formula, symmetry, functional, volume [Å3/atom], observed
CuPS3, "P42/mnm, No. 136", DFT-r2SCAN, 21.1, -
CsGaCr2O8, C2/m, DFT-r2SCAN, 16.6, -
Cs2AgPdCl5, "P4/mmm, No. 123", DFT-HSE06, 31.4, -
CsScCl3, "P63/mmc, No. 194", DFT-PBEsol, 27.6, volume 28.28 Å³/atom (diffraction)
Tl2Cu2ZrSe4, "C2/m, No. 12", DFT-r2SCAN, 23.6, -
LaDyAl2O6, R32, DFT-r2SCAN, 10.5, -
ZnIr2Te4, "Fd-3m, No. 227", r2SCAN+rVV10, 25.1, -
CaTa3ON5, "Cmcm, No. 63", DFT-r2SCAN, 12.3, -
NaLi2TaS4, "I-42m, No. 121", DFT-r2SCAN, 23.4, -
Tc5Pt3B, "Cm, No. 8", DFT-r2SCAN, 13.8, -
Rb5Na7Lu4F24, P21, DFT-r2SCAN, 15.8, -
Li3Cu, "Pm-3m, No. 221", DFT-r2SCAN, 15.2, -
Mg5Pt5Zn6Al4, "I-4, No. 82", DFT-r2SCAN, 15.0, -
AgNO3, R3c, r2SCAN+rVV10, 12.0, AgNO3 (Pbca): volume 12.97 Å³/atom (diffraction)
LiPd2B, R-3m, DFT-r2SCAN, 13.8, -
TcOsAl2, Fm-3m, DFT-r2SCAN, 13.7, -
RbNa2AlH6, "R3m, No. 160", DFT-r2SCAN, 12.9, -
antiperovskite Ce3AlN, "Pm-3m, No. 221", DFT-r2SCAN, 23.7, -
V2MoRh9, "R3m, No. 160", DFT-r2SCAN, 13.6, -
NaScTi2O6, "Pmc21, No. 26", DFT-HSE06, 10.4, -
GaSnSbO6, "P312, No. 149", DFT-HSE06, 11.1, -
Th2Rh, "I4/mcm, No. 140", r2SCAN+rVV10, 25.4, -
LuIrSi, "Pnma, No. 62", DFT-PBE, 17.3, volume 16.97 Å³/atom (diffraction)
Ti2WGe2, "P4/mbm, No. 127", DFT-r2SCAN, 15.5, -